Computed values

HSE12s run on fluorite-type platinum dialuminide, under uniaxial strain of -1.2% in the [001] direction finished: mean atomic volume = 17 Å³ per atom [experiment: unstrained PtAl2 (Fm-3m): volume = 17.20 Å³/atom (diffraction)]
HSEsol run on ordered W0.375Mo0.625 (C2, monoclinic) finished: N(E) within ~0.2 eV of EF = 0.428 states/eV per atom
PET-OMat-S (machine-learned potential) run on TaRuCN (Amm2, orthorhombic) finished: mean atomic volume = 11 Å³ per atom
DFT-r2SCAN run on TaBiSrBaO6 (Cm, monoclinic) finished: reciprocal of the direction-averaged inverse hole effective mass = 0.482 m_e, maximum zone-centre vibrational frequency of the computational cell = 768.1 cm^-1